DFT results

Task: estimate the r2SCAN+U+rVV10 result for the titanium tin oxide Ti2SnO6 (Pbcn, No. 60).
Answer: formation energy -2.86 eV/atom

Task: estimate the r2SCAN, harmonic result for MnGaAl2 intermetallic (I4/mmm, No. 139).
Answer: lowest optical phonon at Γ (negative if imaginary) by r2SCAN 167 cm⁻¹, highest phonon at Γ without the LO shift by r2SCAN 350 cm⁻¹, lowest phonon among the waves that double the cell (negative if imaginary) by r2SCAN 107 cm⁻¹, most imaginary phonon (negative, or 0 if there is none) by r2SCAN 0 cm⁻¹, top of the phonon spectrum by r2SCAN 374 cm⁻¹ and mean phonon frequency by r2SCAN 210 cm⁻¹

Q: What does r2SCAN give for cesium hypophosphite (Pnma, No. 62)?
A: The magnetic moment is 0.00 μB/atom.

Task: estimate the r2SCAN result for AlB2-type ThNi2.
Answer: states at Fermi level 1.079 per eV per atom

Q: What does HSE06 give for barium tetrahydroaluminate (R-3m, No. 166)?
A: The calculated least direct gap is 5.17 eV.

Task: estimate the r2SCAN result for the (010) surface of Ca2BiMnO6 (Cmc21).
Answer: surface energy 0.57 J/m2

Task: estimate the r2SCAN+U result for the niobium molybdenum oxide Nb2MoO6 (P2/c, No. 13).
Answer: bulk modulus 187 GPa

Q: What does r2SCAN give for Ba2MnO3 (C2/c)?
A: The shear modulus is 40 GPa and the Young's modulus is 103 GPa.

Task: estimate the r2SCAN result for the gadolinium boride GdB (R-3m, No. 166).
Answer: magnetic moment 3.94 μB/atom

Experiment gives K3As (P63/mmc) a volume of 36.99 Å³/atom (diffraction).
Task: estimate the r2SCAN+rVV10 result for K3As (P63/mmc).
Answer: volume 36.4 Å³/atom

Q: What does HSE06 give for InSbSe (Pnma, No. 62)?
A: The calculated band gap is 1.58 eV.

Task: estimate the r2SCAN result for the (041) surface of Sc2Ni3Ga5 (Cmc21) (no spin).
Answer: surface energy 1.42 J/m2

Q: What does r2SCAN give for SnP2Se6 (R3, No. 146)?
A: The calculated band gap is 0.94 eV.

Q: What does r2SCAN give for Tb5GeSi2 (I4/mcm, No. 140)?
A: The formation energy is -0.78 eV/atom.

Q: What does r2SCAN+rVV10 give for the mercury bismuth antimonide Hg3Bi4Sb2 (C2/m, No. 12)?
A: The excess of the states just below the Fermi level over those just above is -4.5 % and the density of states on the side that has fewer is 0.38 per eV per atom.

Q: What does r2SCAN give for the (110) surface of NbMoC (Fdd2)?
A: The surface energy is 2.85 J/m2.

Q: What does HSE06 give for the lead tin telluride PbSn3Te4 (Pm-3m, No. 221) (remark: without spin-orbit coupling)?
A: The calculated band gap is 0.21 eV.

Task: estimate the r2SCAN result for the strontium palladium oxide SrPd3O6 (Cmmm, No. 65).
Answer: magnetic moment 0.00 μB/atom

Task: estimate the r2SCAN result for Sr2RhNbO6 (R-3).
Answer: magnetic moment 0.00 μB/atom

Task: estimate the r2SCAN result for the (1 3 0) facet of chromium molybdenum oxide CrMoO4 (Cmmm, No. 65).
Answer: surface energy 1.34 J/m2

Q: What does r2SCAN give for the titanium tungsten nitride Ti3WN4 (Pm-3m, No. 221)?
A: The bulk modulus is 322 GPa.

Task: estimate the r2SCAN result for the lithium magnesium silicide Li2Mg3Si2 (R-3m, No. 166).
Answer: volume 17.8 Å³/atom

Q: What does UppASD on a fit to orders in HSE06 give for iron(II) oxide (I4/mmm, No. 139)?
A: The Néel temperature that the spin dynamics takes is 330 K and the width of the highest magnons' line at 300 K is 4.1 THz.

Task: estimate the r2SCAN+rVV10 result for La2C2F (C2/c, No. 15).
Answer: density 5.64 g/cm³, energy above competing phases 14 meV/atom, cohesive energy 6.41 eV/atom and states at Fermi level 0.24 per eV per atom